First-principles data

When zinc cadmium selenide (Zn2CdSe3) (space group Cmc21) is calculated with MACE-MPA-0 (machine-learned potential), the volume is 25.7 Å³/atom.
When the Fe-Co-Ni compound FeCoNi (space group I4mm) (+1% biaxial strain parallel to (100)) is calculated with PBEsol, the net magnetic moment is 1.64 μB/atom. In the lab, unstrained Fe0.333Co0.333Ni0.333 (alloy, Fm-3m) shows a saturation moment per atom of 1.702 μB (5 K, SQUID magnetometry).
When silver cobalt tin oxide (AgCoSn2O6) (space group C222) is calculated with PBE+U, the volume is 20.2 Å³/atom.
We ran MACE-MPA-0 (machine-learned potential) on ZrTiNb2N4 (space group C2/m) and found that its volume is 11.0 Å³/atom.
When thortveitite-type cadmium diarsenate (space group C2/m) is calculated with LDA, the mean electron effective mass is 0.26 m_e.
We ran r2SCAN on In2CdGeO6 (space group P-6m2) (at 2.5 GPa) and found that its density of states within about 0.2 eV of the Fermi level is 0.073 states/eV per atom.
We ran PBE on a two-dimensional structure of palladium tantalum niobium sulfide (PdTaNbS6) and found that its lattice constant a is 3.282 Å, its lattice constant b is 18.28 Å, its mean distance to the nearest neighbour is 2.414 Å and its height between the outermost atoms is 3.659 Å.
We ran PBE+D3(BJ) on Hf4Se3S5 (space group Cm) and found that its formation energy is -1.56 eV/atom.